Task: estimate the PET-MAD-S 1.6 (machine-learned potential) result for orthorhombic Pd₂SrSb (No. 62).
Answer: Hill shear modulus 26.24 GPa, E_Hill 71.17 GPa, Voigt-Reuss-Hill Poisson ratio ν_VRH 0.356, longitudinal sound speed in the polycrystalline material 3.880 km/s, transverse sound velocity vt of the polycrystalline aggregate 1.835 km/s and Debye temperature from elastic wave velocities 217.8 K

Task: estimate the DFT (PBEsol) result for cubic InYb (No. 221) (remark: doubtful: the average over energy may be far from the value at the Fermi level itself, and can even change the other way).
Answer: DOS within ~0.4 eV of EF 5.258 states/eV per atom

Task: estimate the DFT (PBEsol) result for a trigonal Zn₂Ni₃Mn(101̄0) slab (No. 164) (film thickness 7.0 Å).
Answer: average distance from each atom to its closest neighbor 2.387 Å, film thickness t from the outermost nuclear positions 5.631 Å and minimum interatomic distance 2.283 Å

Q: What does DFT (PBEsol) give for Mo substituting for As in Cu3AsS4 (I-42m) (1 in 4)?
A: The energy of substitution is -1.04 eV.

Task: estimate the HSE06 hybrid DFT result for a rhombohedral WRaF₆(112̄0) slab (No. 166) (film thickness 7.6 Å).
Answer: computed Eg 1.52 eV

Task: estimate the HSE06 hybrid DFT result for a neutral Ga monovacancy (5-fold site) in monoclinic Ga₂Sc₅YN₈ (No. 8) (48-atom host supercell, chemical potentials taken from the elemental phases) (remark: doubtful: it includes the strain energy of another functional's geometry).
Answer: defect formation energy 6.71 eV

Q: What does SevenNet-0 (machine-learned potential) give for Ni at the Ru position (next to 8 Ru and 4 Ti) in tetragonal Ru₆TaTi (No. 123) (sublattice concentration 1/24)?
A: The energy of substitution is -0.08 eV.

Task: estimate the r2SCAN meta-GGA result for a thin film exposing the (110) face of In₃PtY₄ (slab thickness of about 10 Å, surface indexed in the ordered cell).
Answer: DOS within ~0.2 eV of EF 0.634 states/eV per atom

Task: estimate the HSE06 hybrid DFT result for monoclinic V₆Ti₂C₄As₃P (No. 8) (remark: doubtful: it includes the strain energy of another functional's geometry).
Answer: TiV₃C₂P₂–TiV₃C₂As₂ mixing energy (P3m1 endmembers as reference) 6.254 meV per atom

Task: estimate the r2SCAN meta-GGA result for monoclinic Pt₄BaAs₆ (No. 15).
Answer: lattice parameter a 8.751 Å, b-axis lattice constant 8.385 Å, c-axis lattice parameter 12.07 Å and β angle of the conventional unit cell 90.71 deg
Experiment gives Pt4BaAs6 (C2/c) a = 8.688, b = 8.333, c = 11.971 Å (X-ray diffraction, on the paper's own axes).

Q: What does HSEsol give for an orthorhombic Hg₂MgSe₃(010) slab (No. 44) (film thickness 12.9 Å)?
A: The computed Eg is 1.55 eV.

Q: What does r2SCAN meta-GGA give for Pb at the Ge position in orthorhombic Ir₂LaGeP (No. 67) (sublattice concentration 1/6)?
A: The DOS within ~0.4 eV of EF is 0.504 states/eV per atom.

Q: What does BLYP give for a tetragonal GaAu₂LaSi(100) slab (No. 129) (film thickness 10.8 Å)?
A: The work function Φ is 3.48 eV.

Task: estimate the r2SCAN meta-GGA result for the (11-20) surface of CoPd3Ni3 (R3m) (6.5 Å film).
Answer: net magnetic moment μ 0.78 Bohr magnetons per atom

Task: estimate the r2SCAN meta-GGA result for monoclinic Sc₆GeS₅ (No. 12).
Answer: DOS within ~0.4 eV of EF 0.443 states/eV per atom

Task: estimate the r2SCAN meta-GGA result for a thin film exposing the (101̄0) face of Sn₂MnY₆ (slab thickness of about 14 Å, surface indexed in the ordered cell).
Answer: work function Φ 3.13 eV